Calculated properties

r2SCAN meta-GGA run on Cu2ZnSiSe2S2 in Pc, #7 finished: ρ_calc = 4.71 g cm⁻³, ΔE vs. competing phases = -1 meV atom⁻¹, atomisation energy per atom = 3.70 eV/atom
HSE06, as a correction to r2SCAN+rVV10 run on Sr2MgTeO6 (110) in C2/m, #12 (remark: about 2.4 eV more on a face of like energy) finished: HSE06 ionization potential of the most stable surface = 5.33 eV, depth of the HSE06 conduction band minimum below the vacuum level = 0.31 eV
r2SCAN+rVV10 run on Cu6ZnGe in P4/mmm, #123 finished: total magnetic moment per atom = 0.00 μ_B/atom
r2SCAN+rVV10 run on BaBi2O6 in P-31m finished: bulk modulus = 80 GPa
r2SCAN+rVV10 run on Ca5Zr3F22 in P2_12_12, #18 finished: total magnetic moment per atom = 0.00 μ_B/atom
RPBE run on Ti4ON (021) in Cmmm, #65 finished: RPBE-calculated adsorption energy E_ads for CO = -3.04 eV
MS2 run on SmPt4Al6 in P-6m2, #187, carbon interstitial (remark: 4f moments left out) finished: binding energy of a single interstitial C atom = -2.58 eV, relaxation volume of one C interstitial = 4.7 Å³, Δμ_tot of the cell upon incorporation of a single C atom = 0.00 μB
r2SCAN meta-GGA run on Fe2CoPt4Cu in P4mm, #99 finished: lowest antisite pair formation energy = -0.45 eV
r2SCAN meta-GGA run on SrCu9Si4 in I4/mcm, (111) surface finished: γ_surf = 1.51 J/m²
r2SCAN meta-GGA run on spinel zinc indate in Fd-3m, #227 finished: ρ_calc = 6.70 g cm⁻³, ΔE vs. competing phases = 32 meV atom⁻¹, atomisation energy per atom = 4.25 eV/atom
a fit to the RPA's screening (on r2SCAN's bands) run on In4As3P in Pmm2 finished: inverse screening radius = 1.15 Å⁻¹
r2SCAN meta-GGA run on AgAl7W12O48 in P1, #1, without spin polarization finished: heat of formation = -2.45 eV/atom
G0W0@r2SCAN run on kesterite Ag2ZnSnTe4 finished: theoretical direct–fundamental quasiparticle gap difference (G₀W₀, electron–hole interaction neglected) = 0.00 eV
r2SCAN meta-GGA run on Ti2ZnAl3 in Cmmm finished: V/N = 15.5 Å3/atom
a hybrid's calculation of manganese's light (HSE06 ΔSCF on r2SCAN+U's structure, scaled to measurement) run on MgCdBr4 in R-3m, #166, ion: Mn2+ finished: luminescence energy of divalent manganese = 1.887 eV
r2SCAN meta-GGA run on Ho5Tl3 in I4/mcm, (100) surface finished: E_vac − EF = 3.31 eV
DD-r2SCANH with spin-orbit coupling run on Cu2CdSiTe2Se2 in Fmm2, #42 finished: theoretical Eg = 1.08 eV
r2SCAN+rVV10 run on ErSF in P4/nmm finished: bulk modulus = 126 GPa
r2SCAN+rVV10 run on PdRh2Nb4Se12 in C2/m, #12 finished: ρ_calc = 6.50 g cm⁻³, ΔE vs. competing phases = -28 meV atom⁻¹, atomisation energy per atom = 4.84 eV/atom, D(EF) = 0.05 per eV per atom
r2SCAN meta-GGA run on NaCaPt2Ge in C2, #5 finished: total magnetic moment per atom = 0.00 μ_B/atom
r2SCAN meta-GGA run on CuAl8Si7O28 in P1 (remark: the magnetic order is undecided) finished: total magnetic moment per atom = 0.07 μ_B/atom
r2SCAN meta-GGA run on ZnAl2GeN4 in Pmn2_1, #31 finished: heat of formation = -0.99 eV/atom
r2SCAN meta-GGA run on La2Pd6Zn in P-3m1, #164 finished: ρ_calc = 9.57 g cm⁻³, ΔE vs. competing phases = 19 meV atom⁻¹, atomisation energy per atom = 4.57 eV/atom, D(EF) = 0.26 per eV per atom
r2SCAN+D4 run on GeSiS3 in P2_1/c, #14 finished: bulk modulus = 19 GPa